Computed values

## Zr₃Ga₂Ge₃Te (Pmmn, #59)
r2SCAN results
volume: 19.5 Å³ per atom

## Cs₄SnGeSi₂ (C2/c, #15)
r2SCAN+rVV10 results
volume: 39.0 Å³ per atom

## intermetallic V₆TcRh (I4/mmm, #139)
r2SCAN results
volume: 13.3 Å³ per atom

## CuSO4 (Pnma)
r2SCAN+rVV10 results
volume: 11.1 Å³ per atom
lab value: volume = 11.30 Å³/atom (diffraction)

## TaS₂Br₂ (Fddd, #70)
r2SCAN results
volume: 24.8 Å³ per atom

## silver niobium selenide AgNb₂Se₄ (Cm, #8)
r2SCAN results
volume: 23.0 Å³ per atom

## TiGe2O6 (P-31m)
HSE06 results
volume: 9.5 Å³ per atom

## LaPa3C4 (P4/mmm)
r2SCAN+rVV10 results
volume: 17.1 Å³ per atom

## mercury zinc manganese telluride Hg₂ZnMnTe₄ (I4̄2m, #121)
r2SCAN+rVV10 results
volume: 32.1 Å³ per atom

## Mg4In2N (I41/amd)
revTPSS results
volume: 18.1 Å³ per atom

## intermetallic LiTaIr₂ (Fm3̄m, #225)
r2SCAN results
volume: 14.3 Å³ per atom

## titanium arsenide TiAs₂ (Pnma, #62)
r2SCAN results
volume: 16.9 Å³ per atom

## lanthanum lutetium zirconium sulfide La₂LuZr₅S₁₁ (Cm, #8)
r2SCAN results
volume: 21.2 Å³ per atom

## intermetallic Cs₂PtCd (P3̄m1, #164)
PBEsol results
volume: 39.6 Å³ per atom

## schafarzikite-type MgSb₂O₄
HSE06 results
volume: 15.5 Å³ per atom

## indium tin telluride In₁₂Sn₅Te₁₂ (I4̄3m, #217)
PBEsol results
volume: 35.6 Å³ per atom

## CsHf₈Nb₈Si₁₆Sb₉Te₇ (P4mm, #99)
r2SCAN+rVV10 results
volume: 23.4 Å³ per atom

## Li5TiN3 (Pmm2), no spin
r2SCAN results
volume: 9.7 Å³ per atom

## Ge₅As₄ (Pnma, #62)
r2SCAN results
volume: 38.0 Å³ per atom

## barium niobium oxide BaNb₂O₄ (Pbcn, #60)
r2SCAN results
volume: 14.3 Å³ per atom

## 1H-CaAlSi
r2SCAN results
volume: 22.3 Å³ per atom

## barium hafnium nitride Ba₄HfN₄ (P1̄, #2)
r2SCAN results
volume: 22.4 Å³ per atom

## cadmium uranium oxide CdUO₄ (P2₁/c, #14)
r2SCANh results
volume: 14.5 Å³ per atom
lab value: CdUO4 (Cmmm): volume = 14.09 Å³/atom (diffraction)

## LiBa24Sb6I29 (Cm)
HSEsol results
volume: 48.9 Å³ per atom

## SiCl2 (Pnma)
r2SCAN+rVV10 results
volume: 27.2 Å³ per atom
lab value: SiCl2 (C2/c): volume = 30.35 Å³/atom (293 K, diffraction)

## LaYAl4 (F-43m)
r2SCAN results
volume: 21.4 Å³ per atom

## beryllium gallium aluminum oxide BeGa₂Al₂O₇ (P2₁, #4)
r2SCAN results
volume: 8.9 Å³ per atom

## ScTiC (F-43m)
PBEsol results
volume: 14.9 Å³ per atom

## rhodium palladium silicide RhPd₃Si₂ (Pn3̄m, #224)
r2SCAN results
volume: 14.9 Å³ per atom

## intermetallic NiRh₃Pt₂ (P4/mmm, #123)
r2SCAN results
volume: 13.8 Å³ per atom

## magnesium gallium aluminum oxide MgGaAlO₄ (Imma, #74)
r2SCAN results
volume: 9.6 Å³ per atom

## AlPS₄ (P2₁/c, #14)
r2SCAN+rVV10 results
volume: 24.3 Å³ per atom
lab value: AlPS4 (P222): volume = 23.99 Å³/atom (diffraction)